We ran PET-OMAD-S (machine-learned potential) on SnGeBi2Te5 [P1] (P1 configuration, 56% heteroatomic pairs) and found that its shear modulus (Hill average) is 17.51 GPa, its Young's modulus (Hill average) is 44.20 GPa, its highest zone-centre vibration of the computed cell is 152.3 cm⁻¹ and its energy relative to the Cm order is -0.204 meV/atom.

When TlGaSeTe [P-6m2] is calculated with PET-OMat-S+D3(BJ) (machine-learned potential), the elastic constant C44 is 10.62 GPa and the Poisson's ratio (Hill average) is 0.263.

We ran r2SCAN on WMoN2 [P3m1] (+4.5% shear strain between [1-100] and [11-20]) and found that its density of states within about 0.4 eV of the Fermi level is 0.356 states/eV per atom, its energy relative to the unstrained cell is 13.35 meV/atom and its shear stress is 9.562 GPa.

We ran PET-OMAD-S (machine-learned potential) on In5ScN6 [Cm] and found that its bulk modulus is 132 GPa.

We ran PBE on BiVO4 [P-4m2] and found that its volume is 12 Å³/atom. In the lab, BiVO4 (Pbcn) shows a volume of 13.44 Å³/atom (diffraction).

When MoCoSi [F-43m] is calculated with PBEsol (remark: without LO-TO splitting), the top optical phonon is 331 cm-1.

We ran PBE on LaLuAl2O6 [R32] and found that its energy of formation is -3.3 eV/atom.

When LiLaCr2O6 [Pmc2_1] is calculated with r2SCAN, the net moment is 0.4 μB/atom.